DFT results

According to LDA, the (11$\bar{2}$0) surface of CaFI [No. 194] (5.5 Å thick) has an ionisation energy of 5.8 eV.
According to PBE, the (100) surface of ZnSiO3 [C2/m] (11.8 Å film) has an ionisation energy of 6.3 eV.
According to PBEsol+D3(BJ), the (100) surface of Ga2AlAsSb2 [Imm2] (4.3 Å film) has an ionisation energy of 4.9 eV.
At the HSE06@PBE level, the (010) surface of SrSnS$_{2}$ [No. 14] (5.8 Å thick) shows an ionisation energy of 4.2 eV.
According to PBE, a freestanding sheet of MoO$_{2}$Br$_{2}$ has an ionisation energy of 7.0 eV.
According to r²SCAN+rVV10, the (11$\bar{2}$0) surface of ordered Mg$_{0.5}$Zn$_{0.5}$O [No. 160] (8.1 Å thick) has an ionisation energy of 5.6 eV.
According to HSE03, the (100) surface of In$_{3}$P$_{2}$As [No. 119] (8.5 Å thick) has an ionisation energy of 5.4 eV.
According to RPBE, the (100) surface of ordered SnS$_{0.5}$Se$_{0.5}$ [No. 31] (8.2 Å thick) has an ionisation energy of 5.0 eV.
According to LDA, a sheet of Pt2SSe3 (remark: doubtful) has an ionisation energy of 6.2 eV.
At the HSE06 level, the (100) surface of LaCuOSe [No. 129] (8.0 Å thick) shows an ionisation energy of 4.2 eV.
At the PBEsol level, the (11$\bar{2}$0) surface of AgCuCl$_{2}$ [No. 156] (3.9 Å thick) shows an ionisation energy of 5.2 eV.
At the rev-vdW-DF2 level, a freestanding sheet of MnBi$_{2}$Se$_{2}$Te$_{2}$ [No. 160] (1 ML) (remark: doubtful) shows an ionisation energy of 4.7 eV.
At the r²SCAN+D3(BJ) level, the (110) surface of zinc-blende ZnS [F-43m] (15.2 Å film) shows an ionisation energy of 6.3 eV. Measurements on it find an ionisation energy of 7.5 eV ((110) face, photoemission).
At the PBE level, the (11-20) surface of R8 Ge [R-3] (7.5 Å film, hydrogen-capped) shows an ionisation energy of 4.7 eV.
According to r2SCAN, the (100) surface of CdZn2Te3 [I-4m2] (11.0 Å film) has an ionisation energy of 5.4 eV.
At the HSE06 level, the (100) surface of AlVO$_{4}$ [No. 119] (7.4 Å thick) shows an ionisation energy of 9.1 eV.